crystal	space group	system	functional	result	expt.
L12 Pt3Sn	Pm-3m	at 6 GPa	DFT (LDA)	DOS near EF (about ±0.2 eV) 0.283 states/eV per atom; mean Fermi speed 3.280 10⁵ m/s	-
ordered ScAl0.5Ga0.5P2	#123	-	PET-MAD-S 1.6 (machine-learned potential)	V/N 18.1 Å3/atom	-
Cd2Cr4O9F2	C2/m	-	DFT-r2SCAN	calculated E_CBM − E_VBM over the mesh k-points only (may exceed the true Eg, taken as 0 if below 0.1 eV) 0.00 eV	-
MgZn3O4	Amm2	-	PBE0@PBE	calculated band-gap energy 3.87 eV	MgZn3O4 (alloy, P63mc): band gap 3.83 eV (film, optical absorption)